{"formula": "tetragonal CaPdZnGa2", "sg": "I-4m2", "case": "under an applied pressure of 2.5 GPa", "xc": "MACE-MPA-0 (machine-learned potential)", "volume [Å³ per atom]": 18.7}
{"formula": "orthorhombic TaNi2B4", "sg": "Immm", "case": "under an applied pressure of 1.5 GPa", "xc": "DFT-HSE06", "calculated band gap [eV]": 0.00}
{"formula": "B2 CoSi", "xc": "r²SCAN+rVV10", "remark": "doubtful: the average over energy may be far from the value at the Fermi level itself, and can even change the other way", "density of states within about 0.2 eV of the Fermi level [states/eV per atom]": 0.522}
{"formula": "monoclinic KVS2O8", "sg": "C2/m", "xc": "LDA+U+SOC", "net magnetic moment [μB per atom]": 0.17}
{"formula": "rhombohedral Co4Cu3", "sg": "R-3m", "xc": "EAM (force field)", "remark": "without LO-TO splitting", "highest zone-center phonon frequency [cm⁻¹]": 298}
{"formula": "Pb6GeSi5", "sg": "P3m1", "xc": "PET-MAD-S 1.6 (machine-learned potential)", "shear modulus (Hill average) [GPa]": 17.59, "Young's modulus (Hill average) [GPa]": 46.85, "elastic constant C11 [GPa]": 69.59, "elastic constant C12 [GPa]": 29.30, "elastic constant C13 [GPa]": 36.75, "elastic constant C33 [GPa]": 73.43}
{"formula": "rhombohedral COS", "sg": "R3m", "case": "under an applied pressure of 1 GPa", "xc": "DFT (LDA)", "remark": "without LO-TO splitting", "highest zone-center phonon frequency [cm⁻¹]": 2032, "measured": "COS (R3m): highest zone-centre phonon = 2004 cm⁻¹ (film, 65 K, infrared transmission at normal incidence)"}
{"formula": "tetragonal SrLaCu2Ge12", "sg": "I4/mmm", "xc": "DFT-PBEsol", "density of states within about 0.4 eV of the Fermi level [states/eV per atom]": 0.446}
{"formula": "trigonal V3WTi2C6", "sg": "P-3m1", "xc": "DFT-HSE06", "volume [Å³ per atom]": 9.3}
{"formula": "tetragonal NiCo6Ag", "sg": "P4/mmm", "xc": "PBEsol+DMFT", "largest lasting moment of a d shell in the paramagnet [μB]": 1.470, "largest instantaneous moment of a d shell [μB]": 1.817, "mass enhancement of the quasiparticles": 3.878}
{"formula": "trigonal HfSn4S4Se6", "sg": "P3m1", "xc": "rev-vdW-DF2", "formation energy [eV per atom]": -0.62}
{"formula": "antiperovskite Sc3InN", "sg": "Pm-3m", "xc": "DFT-r2SCAN", "lattice constant a [Å]": 4.463, "density [g/cm³]": 4.924, "mean distance to the nearest neighbour [Å]": 2.417, "shortest distance from Sc to its first shell of neighbours [Å]": 2.232, "longest distance from Sc to its first shell of neighbours [Å]": 2.232, "measured": "a = 4.448 Å (diffraction)"}
{"formula": "monoclinic Mg3Al2P4", "sg": "C2/c", "case": "under an applied pressure of 1.5 GPa", "xc": "DD-PBE0", "calculated smallest direct gap [eV]": 2.057, "median energy of the optical transitions [eV]": 5.143}
{"formula": "tetragonal Bi4Ti3O12", "xc": "r²SCAN+D3(BJ)", "lattice constant a [Å]": 3.808, "lattice constant c [Å]": 32.54, "density [g/cm³]": 8.246, "mean distance to the nearest neighbour [Å]": 2.033, "measured": "a = 3.866 Å (Aurivillius, I4/mmm), density = 7.96 g/cm³ (tetragonal)"}
{"formula": "rhombohedral Y4N3", "sg": "R-3m", "case": "under an applied pressure of 4 GPa", "xc": "DFT-PBEsol", "volume [Å³ per atom]": 16.3}
{"formula": "orthorhombic Cd2HgS2Se", "sg": "Imm2", "xc": "Stillinger-Weber (force field)", "remark": "without LO-TO splitting", "highest zone-center phonon frequency [cm⁻¹]": 368}
{"formula": "triclinic In4Hf2WO12", "sg": "P1", "xc": "PET-MAD-S 1.6 (machine-learned potential)", "remark": "without LO-TO splitting", "highest zone-center phonon frequency [cm⁻¹]": 758}
{"formula": "rhombohedral NaAgC2N2", "sg": "R-3m", "xc": "DFT-r2SCAN", "lattice constant a [Å]": 3.602, "lattice constant c [Å]": 27.31, "density [g/cm³]": 2.969, "mean distance to the nearest neighbour [Å]": 1.529}
{"formula": "rhombohedral Zr4C2SO", "sg": "R-3m", "xc": "SevenNet-l3i5 (machine-learned potential)", "volume [Å³ per atom]": 14.3}
{"formula": "rhombohedral PbMoF6", "sg": "R-3m", "xc": "DFT-r2SCAN", "formation energy [eV per atom]": -2.64}
{"formula": "ferruccite (NaBF4)", "sg": "Cmcm", "xc": "DFT-PBEsol", "calculated smallest direct gap [eV]": 8.223}
{"formula": "tetragonal AgBGeS4", "sg": "I-4", "xc": "DFT-r2SCAN", "bulk modulus [GPa]": 58}
{"formula": "Ir4HgIn3", "sg": "P4/mmm", "xc": "DFT-r2SCAN", "volume [Å³ per atom]": 16.9}
{"formula": "In2Ga2STe3", "sg": "P3m1", "xc": "DFT (LDA)", "remark": "doubtful: it includes the strain energy of another functional's geometry", "formation energy [eV per atom]": -0.35}